First-principles data

* CoNiCu2 (I-4m2): HSE (remark: doubtful: the cells may be in different spin or electronic states, so their differences needn't come from the stated change) formation energy from the elements 0.00 eV atom⁻¹
* SrCu2O3 (Cmmm), at 5 GPa: mBEEF density of electronic states g(E) within roughly 0.4 eV on either side of the Fermi level 0.291 states/eV per atom
* Zr3S2Se4 (P3m1, trigonal), on the lattice of Ti3S2Se4: OFR2 density of electronic states g(E) within roughly 0.2 eV on either side of the Fermi level 0.145 states/eV per atom
* Sc2ZnAl (P4/mmm, tetragonal): GGA-PBEsol bulk modulus 83 GPa
* NiSnF6 (R-3, rhombohedral), at 2.5 GPa: PBEsol+U lowest optical-branch frequency at the BZ center (negative for an imaginary mode) 142.3 cm-1
* RuIr3 (Pmmm): r²SCAN (remark: doubtful) average electron speed at the Fermi level 5.653 10⁵ m/s
* Fr2Mn2BrCl5 (Amm2, orthorhombic), +2.4% uniaxial strain along [100]: HSE (remark: not the ground state) calculated electronic band gap 4.37 eV
* TiZrGe (P4/nmm, tetragonal): GGA-PBEsol (remark: without LO-TO splitting) top zone-centre optical mode 265 cm-1
* Mg2BeS3 (Cc, monoclinic), +1.5% shear strain between [010] and [001]: GGA-PBEsol (remark: without LO-TO splitting) top zone-centre optical mode 521 cm-1
* Mg2Pd3As (R-3m, rhombohedral): GGA-PBEsol average volume per atom 16.4 Å^3/atom
* Mg2SnGeAs4 (I-4, tetragonal): r²SCAN (remark: doubtful) average ε∞ 9.895, isotropically averaged refractive index n(λ → ∞) 3.146
* ScIn2Al (P4/mmm, tetragonal), on the lattice of YIn2Al: GGA-PBEsol lowest optical-branch frequency at the BZ center (negative for an imaginary mode) 76.35 cm-1, phonon contribution to the basal-plane electrical resistivity at room temperature 16.70 μΩ cm, phonon-limited resistivity along the c axis at room temperature 19.52 μΩ cm, e-ph coupling constant 0.544, electron mean free path (EMFP) at room temperature 7.298 nm
* Sr4SeS2Te (Pmmm): HSE (remark: without LO-TO splitting) top zone-centre optical mode 217 cm-1
* ZrIrCu (Cmcm, orthorhombic), at 20 GPa: AM05 density of electronic states g(E) within roughly 0.2 eV on either side of the Fermi level 0.548 states/eV per atom
* B4AlSb3As2 (Imm2, orthorhombic), +0.75% uniaxial strain along [001]: WC density of electronic states g(E) within roughly 0.2 eV on either side of the Fermi level 0.069 states/eV per atom
* MoSi2-type Ti2Pd (I4/mmm), -1.5% biaxial strain in the (100) plane: r²SCAN average volume per atom 15.7 Å^3/atom; vs experiment: unstrained Ti2Pd (I4/mmm): volume 16.00 Å³/atom (diffraction)
* Ag2PdS2 (Cmc2_1, orthorhombic): r²SCAN formation energy from the elements -0.23 eV atom⁻¹
* CuAlSn (F-43m): r²SCAN calculated electronic band gap 0.00 eV
* SrTe3 (P4/mbm, tetragonal): GGA-PBEsol calculated direct gap Eg,dir 0.787 eV
* Ca2SnTe3 (Immm): GGA-PBEsol average volume per atom 31.5 Å^3/atom
* MgVI4 (R-3m, rhombohedral): r2SCAN+D3(BJ) unit cell dimension a 4.116 Å, c-axis length 40.94 Å, crystallographic density Dx 4.834 g/cm³, average nearest-neighbour interatomic distance 2.882 Å, min. Mg–1NN distance 2.910 Å, first-shell Mg bond distance (max.) 2.910 Å
* ZnTe (P6422), +2.4% biaxial strain in the (11-20) plane: SevenNet-0+D3(BJ) (machine-learned potential) lowest optical-branch frequency at the BZ center (negative for an imaginary mode) 34.08 cm-1
* Ga4AlP4As (Imm2): DD-r2SCANH calculated electronic band gap 2.28 eV
* barium chloride (P-62m, hexagonal): revPBE0 calculated electronic band gap 6.74 eV
* GdCoGe3 (Fmm2, orthorhombic): PBEsol+DMFT largest lasting magnetic moment of any d shell in the paramagnetic regime 0.075 μ_B, largest equal-time local magnetic moment of any d shell 1.345 μ_B, m*/m_band 1.109
* Ti2W3S4Se6 (P3m1, trigonal): r2SCAN+rVV10 density of electronic states g(E) within roughly 0.4 eV on either side of the Fermi level 0.381 states/eV per atom, modulus of rigidity (Hill average) 31.44 GPa, Young's modulus E in the Hill approximation 76.27 GPa, C11 155.1 GPa, C12 18.43 GPa, C13 18.73 GPa
* RbCsAg2Au2P2 (C2, monoclinic): GGA-PBEsol longitudinal wave velocity of the polycrystalline aggregate 2.664 km s⁻¹, transverse elastic wave velocity in the polycrystal 0.991 km s⁻¹, Debye temperature from elastic constants 106.3 K
* CuSn2GaO4 (C2/m, monoclinic), +1% uniaxial strain along [001]: GGA-PBEsol average volume per atom 13.9 Å^3/atom
* YTi2Co2 (Fmmm): BEEF-vdW density of electronic states g(E) within roughly 0.4 eV on either side of the Fermi level 0.912 states/eV per atom
* HfPbSe3Te (P3m1, trigonal), +2.4% biaxial strain in the (0001) plane: SCAN+rVV10 average volume per atom 28.6 Å^3/atom
* SrPbSSe (P4/mmm, tetragonal): GGA-PBEsol calculated direct gap Eg,dir 0.790 eV
* AlGa3PAs2Sb (P1): SevenNet-0+D3(BJ) (machine-learned potential) modulus of rigidity (Hill average) 24.82 GPa, Young's modulus E in the Hill approximation 66.17 GPa, maximum zone-centre phonon frequency ω_max of the modelled cell 381.1 cm-1, alloy formation enthalpy from the I-4 parent compounds Ga4PAs2Sb and Al4PAs2Sb -6.247 meV atom⁻¹, Poisson's ratio (Hill) 0.333, theoretical Vickers hardness (Hv, empirical model) 3.748 GPa